First-principles data

| Crystal | Space group | System | experiment | Theory | Result |
|---|---|---|---|---|---|
| zircon-type terbium chromate(V) | - | - | volume = 13.48 Å³/atom (diffraction) | PBE | mean atomic volume 13.6 Å³ per atom |
| Cs2SrCl4 | No. 139 | - | - | HSEsol | computed smallest valence-to-conduction band separation at the same k-point 6.23 eV; ρ 3.07 g/cc; formation energy with respect to competing phases 20 meV atom⁻¹ |
| CaU2N4 | P4/mmm | - | - | r2SCAN | formation energy per atom -1.15 eV/atom |
| Na4MnOF4 | No. 129 | - | - | r2SCAN+U | mean atomic volume 11.8 Å³ per atom |
| UO2Cl | No. 12 | - | - | r2SCAN+rVV10 | rigidity modulus 34 GPa; Young's modulus E 85 GPa |
| rutile germanium(IV) oxide | No. 136 | - | - | an optimally tuned hybrid (PBE-based) | tuned fraction of short-range exact exchange 26.8 %; spread of the Wannier function used for tuning 0.77 Å² |
| PbNiPdF6 | No. 4 | transition: Néel | - | r2SCAN linear response | Curie-Weiss temperature from linear response -491 K; magnon bandwidth from linear-response theory 178 meV; spin-wave speed c from linear-response exchange parameters 52.5 km s⁻¹ |
| CsMo3O8 | No. 164 | - | - | r2SCAN | ρ 3.88 g/cc; formation energy with respect to competing phases 28 meV atom⁻¹; cohesive energy Ec 5.51 eV/atom |
| LiCrMo2O8 | P2 | - | - | r2SCAN+U | mean atomic volume 10.8 Å³ per atom |
| SbAs3Se6 | No. 4 | - | - | r2SCAN+rVV10 | formation energy with respect to competing phases 20 meV atom⁻¹ |
| AgCrF3 | C2/c | - | - | r2SCAN+U | mean atomic volume 13.5 Å³ per atom |
| CuSc3SiS7 | No. 173 | - | - | an optimally tuned hybrid (PBE-based) | tuned fraction of short-range exact exchange 27.8 %; spread of the Wannier function used for tuning 2.55 Å² |